First-principles data

AgAsO4Zn (space group I-4) by r2SCAN meta-GGA → me* 0.35 m_e
Ga3In3STe5 (space group Cm), two-dimensional structure, thickness of 2 layers by HISS → me* 0.30 m_e
MoS2Se2W (space group P2/m) by MS1 (remark: doubtful) → me* 0.68 m_e
LaAgOSe (space group P4/nmm) by vdW-DF2 → me* 0.24 m_e
BaMg2O8P2 (space group P-3) by DFT (PBEsol) → me* 0.50 m_e
Sc2InN3 (space group I4/mmm) by DFT-LDA (remark: doubtful) → me* 0.27 m_e
Al4As4CdSe (space group R3m) by r2SCAN meta-GGA → me* 0.34 m_e
Ba5Nb2O15Ta2 (space group P3m1) by DFT (PBEsol) → me* 0.92 m_e
ordered BiI2.5Br0.5 (space group P1) by PBEsol+D3 → me* 0.57 m_e
HgSiTe4Tl2 (space group I-42m) by HSE06 hybrid DFT → me* 0.16 m_e
gamma-indium(II) selenide (space group R3m) by HSE06+D3 → me* 0.13 m_e [experimental value: electron mass 0.138 m_e (gamma polytype, rhombohedral, in the basal plane, cyclotron mass measurement)]
1T-hafnium(IV) selenide, two-dimensional structure, thickness of 4 layers by r2SCAN+D3(BJ) → me* 0.38 m_e